First-principles data

| Compound | Symmetry | System | experimental value | Theory | Remark | Ionization potential (IP) [eV] |
|---|---|---|---|---|---|---|
| Sc1 Te4 | P4/mcc | (100) face, 12.6-Å-thick slab | - | r²SCAN | - | 5.31 |
| As4 Cd2 Ge1 Sn1 | I$\bar{4}$2m | (100) face, 8.8-Å-thick slab | - | PBEsol | - | 4.84 |
| Cs2 Se4 Sn2 Sr1 | C2/m | (010) face, 6.3-Å-thick slab | - | PBEsol | doubtful: the cells may differ in a second way, such as a distortion that only some of them made, so their differences needn't come from the stated change | 4.29 |
| pyrite-type lead(IV) oxide | - | (110) face, 7.6-Å-thick slab | - | HSE12s | - | 8.24 |
| In3Te2 | - | (11-20) film, about 9 Å thick, with Sc for the outermost In | - | r²SCAN | - | 4.31 |
| Au1 Li1 S2 | C2/m | (010) face, 12.4-Å-thick slab | - | HSEsol | - | 5.17 |
| I1 O2 Pb1 Sb1 | - | (110)-oriented film, thickness ≈ 11 Å, indices referred to the ordered cell, Cl substituted for the outermost I | - | PBEsol | - | 5.76 |
| BiNbO$_4$ (bismuth orthoniobate) | C2/c | (010) face, 16.8-Å-thick slab | - | LDA | - | 7.70 |
| ordered AlP$_{0.5}$As$_{0.5}$ | Pmn2$_1$ | (100) face, 7.9-Å-thick slab | - | HSE06 | - | 6.18 |
| Au1 Br3 K1 | - | (100)-oriented film, thickness t ≈ 11 Å (ordered-cell indices) | - | r²SCAN | - | 5.53 |
| Pb3Sn2Se2Te3 | C2/m | (100) surface, 12.8 Å film | - | rSCAN | - | 4.44 |
| HfMo$_2$O$_8$ (hafnium molybdate) | - | 2D sheet | - | HSE06 | - | 9.95 |
| CoFCl | - | sheet | - | HISS | - | 8.54 |
| Co1 H6 K1 Rb2 | Fm$\bar{3}$m | (110) face, 8.8-Å-thick slab | - | PBEsol | - | 2.75 |
| C1 Ge1 Si2 | Cm | (010) face, 6.6-Å-thick slab | - | PBEsol | - | 4.87 |
| α-PbO2-type titania | - | (110) face, 7.0-Å-thick slab | TiO2 (P42/mnm): ionisation energy 8 eV ((110) face) | OFR2 | - | 7.33 |
| Br6 Ga2 Ra1 | R3 | 2D sheet, 1 ML | - | mTASK | - | 7.18 |
| Br2 Ca1 Cl1 K1 | Cmcm | (100) face, 8.4-Å-thick slab | - | r2SCAN+D3(BJ)-ATM | - | 6.29 |
| Bi2 Se1 Te2 | P2$_1$/m | (010) face, 8.7-Å-thick slab | - | HSE12s | doubtful: the cells may differ in a second way, such as a distortion that only some of them made, so their differences needn't come from the stated change | 5.80 |
| I2 O2 Sr2 Zn1 | I4/mmm | 2D sheet, number of layers: 3 | - | HSE06+D3 | - | 6.17 |
| Ni5O8 | C2/m | (100) surface, 4.5 Å film | - | r2SCAN+rVV10 | not the ground state | 5.99 |
| Hf1 O6 Si1 Sn2 | R3 | 2D sheet, number of layers: 3 | - | r2SCAN+rVV10 | doubtful | 4.81 |
| PbClI | P3m1 | sheet, 2 layers | - | MS0 | doubtful | 6.71 |
| Be2Zn3Se5 | R3m | (11-20) surface, 7.7 Å film | - | sX-LDA | - | 6.61 |